Calculated properties

formula & symmetry & case & method & remark & result & observed \\
\hline
ETO & #221 & - & r²SCAN+D3 & in its own antiferromagnetic order & magnetization M 0.00 μB per atom & EuTiO3 (I4/mcm): saturation moment per atom 1.386 μB (powder, in a saturating field, 1.3 K, saturation magnetisation above 1.4 T) \\
manganese phosphorus trisulfide & #12 & - & DFT (r2SCAN) & - & volume 21.5 Å³ per atom & - \\
CeNiC2 & Amm2 & - & revPBE & - & ΔE_f -0.22 eV per atom & - \\
ZrSiO4 & I41/amd & on the r2SCAN structure & DD-r²SCANH with spin-orbit coupling & - & calculated energy band gap 7.71 eV & band gap 6.5 eV (body-centred tetragonal, approximate experimental value) \\
hedenbergite (CaFeSi2O6) & - & - & optB88-vdW & - & site-resolved spin magnetic moment of Fe 3.40 μB & - \\
orthorhombic gadolinium orthoferrite & - & - & HSE06+D3 & - & highest Γ-point phonon frequency including LO-TO splitting 688 cm^-1 & - \\
L12 TaRh3 & - & - & AM05 & - & ΔE_f -0.62 eV per atom & - \\
tellurium tetrachloride & #15 & - & HSE06+D3 & - & volume 29.2 Å³ per atom & volume 29.59 Å³/atom (173 K, diffraction) \\
C14 ZrAl2 & P63/mmc & - & AM05 & - & lattice constant a 5.255 Å; cell length c 8.694 Å & a = 5.282, c = 8.748 Å (Zn2Mg type) \\
CaC2-type gadolinium dicarbide & - & - & DFT (PBE) & - & site-resolved spin magnetic moment of Gd 6.82 μB & - \\
trimanganese tetraoxide & #141 & - & PBE+U & - & highest Γ-point phonon frequency including LO-TO splitting 653 cm^-1 & - \\
defect chalcopyrite cadmium indium telluride & - & - & revTPSS & - & ΔE_f -0.33 eV per atom & - \\
hcp Zn & P63/mmc & - & PBEsol, Reuss's bound, as under hydrostatic pressure & - & incompressibility 77 GPa & bulk modulus 63 GPa (hcp, 300 K, synchrotron XRD in diamond-anvil cell) \\
B20 CoSi & P213 & - & r²SCAN+D4 & - & magnetization M 0.00 μB per atom & - \\
γ-copper(I) bromide & #216 & structure relaxed at the r²SCAN level & RPA & - & incompressibility 44 GPa & bulk modulus 36.6 GPa (powder, high-pressure neutron diffraction) \\
alunite (KAl3(SO4)2(OH)6) & - & - & SCAN & - & lattice constant a 6.970 Å; cell length c 17.094 Å & a = 6.981, c = 17.331 Å (alunite) \\